First-principles data

We ran DFT-PBEsol on Lu₄C₂SSe in P-6m2 and found that its lowest optical phonon frequency at Γ (imaginary shown as negative) is 52.67 1/cm.
We ran MEAM (force field) on V in Fm-3m and found that its mean atomic volume is 14.0 Å^3/atom. In the lab, V (Im-3m) shows a volume of 13.82 Å³/atom (diffraction).
We ran DFT-r2SCAN on Cr₅Pt in Cmmm (remark: doubtful) and found that its DOS within ~0.2 eV of E_F is 0.410 states/eV per atom, its spin polarisation in the vicinity of the Fermi level is 73.06 %, its VRH shear modulus G is 87.64 GPa, its aggregate Young's modulus Y (VRH) is 214.3 GPa, its maximum local spin moment is 3.099 μ_B and its ν (Hill average) is 0.223.
We ran SCAN on KSe in P-6m2 and found that its calculated minimum direct energy gap is 1.449 eV.
We ran DFT-r2SCAN on CdZn₄Te₅ in P3m1 and found that its cell parameter a is 4.368 Å, its lattice parameter c is 36.14 Å, its volumetric mass density is 5.626 g/cc and its average nearest-neighbour interatomic distance is 2.666 Å.
We ran MACE-MPA-0 (machine-learned potential) on IrGe in P2₁3 and found that its VRH shear modulus G is 48.45 GPa, its aggregate Young's modulus Y (VRH) is 135.1 GPa, its elastic tensor component C11 is 283.4 GPa, its elastic tensor component C12 is 179.0 GPa, its elastic tensor component C44 is 46.09 GPa and its ν (Hill average) is 0.395.
We ran TM on TiPd2In in P4/mmm and found that its DOS within ~0.2 eV of E_F is 0.556 states/eV per atom and its ⟨v_F⟩ is 3.496 10⁵ m/s.
When Cd₂Zn₂SeS₃ in C2 is calculated with GLLB-SC, the m_e* is 0.16 mₑ.
We ran r2SCAN+D3(BJ)-ATM on Na₂ZrF₆ in P-62m (remark: without LO-TO splitting) and found that its highest-frequency Γ mode without LO–TO splitting is 514 1/cm.
When GeGa₂O₄ in Ama2 (-2% biaxial strain parallel to (010)) is calculated with DFT-PBEsol, the lowest optical phonon frequency at Γ (imaginary shown as negative) is 27.90 1/cm, the mean electronic dielectric constant ε_∞ is 3.954 and the static refractive index n(0) averaged over directions is 1.988.
We ran DFT-r2SCAN on CuAl₃P₂Se₂ in P-4m2 and found that its cell parameter a is 3.892 Å, its lattice parameter c is 11.12 Å, its volumetric mass density is 3.591 g/cc, its average nearest-neighbour interatomic distance is 2.384 Å, its shortest P–neighbor distance in the first coordination shell is 2.369 Å and its first-shell P bond distance (max.) is 2.377 Å.
When SnPb₅C₄Ge₂ in P1 is calculated with DFT-PBEsol, the mean atomic volume is 21.8 Å^3/atom.